DFT results

YPdCd (F-43m) | PET-MAD-S 1.6 (machine-learned potential) | E_form: -0.56 eV atom⁻¹
CoMnCS (Pmn21) | optB86b-vdW (remark: doubtful: it includes the strain energy of another functional's geometry) | E_form: -0.08 eV atom⁻¹
orthorhombic VMoGeSi₃ (Amm2, #38) | optB88-vdW | calculated band-gap energy: 0.00 eV
orthorhombic PtAgCuGa (Pmmm, #47) | SevenNet-l3i5 (machine-learned potential) | cell volume per atom: 15.0 Å^3/atom
SnGe2Si3N8 (C2), +2% biaxial strain in the (001) plane | HSE06@PBE | calculated minimum direct band gap: 3.714 eV
orthorhombic MnRuGe₂Si₂ (Cmce, #64) | GGA-PBE | calculated k-mesh bandgap (can be wider than the actual bandgap, values under 0.1 eV given as 0): 0.23 eV
monoclinic Al₃B₄N₇ (Cm, #8), under 4 GPa pressure | HSE06@PBE | calculated minimum direct band gap: 4.401 eV
orthorhombic AgAlO₂, biaxially strained by +2.4% in the (010) plane | GGA-PBEsol | calculated minimum direct band gap: 0.861 eV
rhombohedral La₂FeScO₆ (R3̄, #148), +3% uniaxial deformation along [0001] | GGA-PBE (remark: doubtful: the cells may be in different spin or electronic states, so their differences needn't come from the stated change) | total magnetic moment per atom: 0.25 Bohr magnetons per atom
monoclinic InGa₇Se₄S₄ (Cm, #8), -2% uniaxial deformation along [010] | PBE+D3 | calculated minimum direct band gap: 1.105 eV
h-BN (P6₃/mmc, #194), -1.6% uniaxial deformation along [11̄00] | rev-vdW-DF2 | lattice parameter along the a axis: 2.482 Å | unit-cell parameter c: 6.541 Å | calculated density: 2.338 g/cm^3 | average nearest-neighbor distance: 1.432 Å | shortest center-to-vertex distance in the B coordination polyhedron: 1.432 Å | largest B–ligand distance in the first coordination shell: 1.444 Å [experimental value: unstrained BN (hexagonal (h-BN), P63/mmc): density = 2.18 g/cm³; unstrained BN (hexagonal, P63/mmc): a = 2.51, c = 6.69 Å (293 K)]
tetragonal TiCo₂Al (P4/mmm, #123) | GGA-PBEsol | total magnetic moment per atom: 0.19 Bohr magnetons per atom [experimental value: TiCo2Al (Fm-3m): saturation moment per atom = 0.177 μB (at 4.2 or 5 K)]
tetragonal TiWO₅ (I4mm, #107) | r2SCAN+D3(BJ) (remark: doubtful) | hole effective mass mh* harmonically averaged over directions: 1.452 m0
orthorhombic Ni₄SiGe₃ (Pmn2₁, #31), +3% uniaxial deformation along [001] | DFT-LDA (remark: doubtful) | energy difference ΔE with respect to the unstrained lattice: 4.812 meV atom⁻¹
B2 GaNi | GGA-PBE | calculated band-gap energy: 0.00 eV
MgZnSe2 (P3m1), +1.6% biaxial strain in the (0001) plane | GGA-PBEsol | calculated band-gap energy: 1.43 eV
monoclinic Cd₃Zn₃STe₅ (Cm, #8), biaxially strained by -0.5% in the (001) plane | GGA-PBEsol | electron effective mass: 0.08 m0
L12 NbRu₃, under 7.5 GPa pressure | GGA-PBEsol | elastic stiffness coefficient c44: 203.1 GPa | Poisson's ratio νH in the Hill approximation: 0.296 | speed of sound (longitudinal, polycrystalline): 6.710 km s⁻¹ | S-wave velocity of the polycrystalline material: 3.609 km s⁻¹ | θD^el: 498.8 K
orthorhombic BaPbZr₂O₆ (Pmm2, #25) | r²SCAN | electron effective mass: 0.69 m0
In2GaAlO6 (P-6m2) | GGA-PBEsol | cell volume per atom: 11.3 Å^3/atom
ZnIn2S4 (Aem2) | r²SCAN | calculated density: 4.158 g/cm^3 | average nearest-neighbor distance: 2.399 Å | lattice parameter along the a axis: 7.770 Å | b lattice parameter: 7.787 Å | unit-cell parameter c: 11.18 Å [experimental value: ZnIn2S4 ((III)a layered polytype, R3m): density = 4.38 g/cm³]
wurtzite GaN (P6₃mc, #186) | r²SCAN | cell volume per atom: 11.4 Å^3/atom [experimental value: volume = 11.52 Å³/atom (diffraction)]
ScPb2NbO6 (Amm2), -1% biaxial strain in the (100) plane | PET-OMAD-S (machine-learned potential) | cell volume per atom: 13.5 Å^3/atom
tetragonal Na₄RuO₄ (I4/m, #87) | GGA-PBE | E_form: -1.31 eV atom⁻¹